{"compound": "PtAl3", "space_group": "R-3m", "method": "DFT (r2SCAN)", "remark": "without LO-TO splitting", "highest Γ-point phonon frequency [cm-1]": 373}
{"compound": "tetragonal WO3", "space_group": "P4/ncc", "system": "+3% axial strain in the [110] direction", "method": "DFT (r2SCAN)", "remark": "without LO-TO splitting", "highest Γ-point phonon frequency [cm-1]": 1074}
{"compound": "orthorhombic ordered Cs2CdSn0.5Si0.5", "space_group": "Amm2", "system": "lattice fixed to that of Cs4Zn2SnSi", "method": "LC-ωPBE+SOC", "remark": "without LO-TO splitting", "highest Γ-point phonon frequency [cm-1]": 336}
{"compound": "tetragonal strontium copper bismuth fluoride SrCuBiF", "space_group": "P4/nmm", "method": "HSEsol", "remark": "without LO-TO splitting", "highest Γ-point phonon frequency [cm-1]": 301}
{"compound": "MgScCu2Ga2", "space_group": "P-3m1", "method": "PET-OMAD-S (machine-learned potential)", "remark": "without LO-TO splitting", "highest Γ-point phonon frequency [cm-1]": 295}
{"compound": "monoclinic AlB3PAs3", "space_group": "Pm", "method": "PET-OMat-S (machine-learned potential)", "remark": "without LO-TO splitting", "highest Γ-point phonon frequency [cm-1]": 662}
{"compound": "trigonal CuAcSeO6", "space_group": "P312", "method": "DFT (PBEsol)", "remark": "without LO-TO splitting", "highest Γ-point phonon frequency [cm-1]": 690}
{"compound": "Rb2NaAsBr2Cl4", "space_group": "I4/mmm", "method": "DFT (PBEsol)", "remark": "without LO-TO splitting", "highest Γ-point phonon frequency [cm-1]": 269}
{"compound": "trigonal cesium plutonium chloride Cs2PuCl6", "space_group": "P-3m1", "system": "+2.4% biaxial strain parallel to (11-20)", "method": "PET-OMat-S (machine-learned potential)", "remark": "without LO-TO splitting", "highest Γ-point phonon frequency [cm-1]": 278}
{"compound": "gallium antimonide GaSb", "system": "shear strain of +6.75% between the [110] and [001] directions", "lab value": "GaSb (F-43m): highest zone-centre phonon = 226 cm⁻¹ (by Raman scattering, on a bulk sample)", "method": "vdW-DF-C09", "remark": "without LO-TO splitting", "highest Γ-point phonon frequency [cm-1]": 223}
{"compound": "YLa2Ga3", "space_group": "P4/mmm", "method": "DFT (r2SCAN)", "remark": "without LO-TO splitting", "highest Γ-point phonon frequency [cm-1]": 157}
{"compound": "hexagonal PtCo2Cu3 intermetallic", "space_group": "P-6m2", "method": "DFT (r2SCAN)", "remark": "without LO-TO splitting", "highest Γ-point phonon frequency [cm-1]": 264}
{"compound": "tetragonal lanthanum osmium silicide LaOsSi3", "space_group": "I4mm", "method": "PET-OMat-S (machine-learned potential)", "remark": "without LO-TO splitting", "highest Γ-point phonon frequency [cm-1]": 385}
{"compound": "monoclinic ordered Ta0.25Nb0.75", "space_group": "P2/m", "method": "PET-MAD-S 1.6 (machine-learned potential)", "remark": "without LO-TO splitting", "highest Γ-point phonon frequency [cm-1]": 175}
{"compound": "Li2RuIn", "space_group": "F-43m", "method": "hybrid DFT (HSE06)", "remark": "without LO-TO splitting", "highest Γ-point phonon frequency [cm-1]": 388}
{"compound": "SrCuGa", "space_group": "P63/mmc", "method": "DFT (PBEsol)", "remark": "without LO-TO splitting", "highest Γ-point phonon frequency [cm-1]": 182}
{"compound": "CdSn3Se4", "space_group": "P4/mmm", "method": "DFT (r2SCAN)", "remark": "without LO-TO splitting", "highest Γ-point phonon frequency [cm-1]": 148}
{"compound": "hexagonal scandium palladium aluminum silicide Sc3Pd2Al3Si", "space_group": "P-62m", "method": "hybrid DFT (HSE06)", "remark": "without LO-TO splitting", "highest Γ-point phonon frequency [cm-1]": 327}
{"compound": "trigonal molybdenum chloride MoCl6", "space_group": "P-31m", "system": "external pressure of 1.5 GPa", "method": "DFT (LDA)", "remark": "without LO-TO splitting", "highest Γ-point phonon frequency [cm-1]": 408}
{"compound": "tetragonal TaCo2Ni intermetallic", "space_group": "P4/mmm", "method": "DFT (PBEsol)", "remark": "without LO-TO splitting", "highest Γ-point phonon frequency [cm-1]": 271}
{"compound": "AlNiF6", "space_group": "R-3", "system": "on the lattice of CrNiF6", "method": "PET-OMat-S (machine-learned potential)", "remark": "without LO-TO splitting", "highest Γ-point phonon frequency [cm-1]": 634}
{"compound": "cubic barium indium oxide BaIn2O4", "space_group": "Fd-3m", "system": "external pressure of 3 GPa", "method": "DFT (PBEsol)", "remark": "without LO-TO splitting", "highest Γ-point phonon frequency [cm-1]": 597}
{"compound": "A15 Cr3Ge", "system": "-1% biaxial strain parallel to (001)", "method": "PET-OMAD-S (machine-learned potential)", "remark": "without LO-TO splitting", "highest Γ-point phonon frequency [cm-1]": 342}
{"compound": "trigonal sodium potassium palladium carbide NaKPdC2", "space_group": "P3m1", "method": "DFT (PBEsol)", "remark": "without LO-TO splitting", "highest Γ-point phonon frequency [cm-1]": 1832}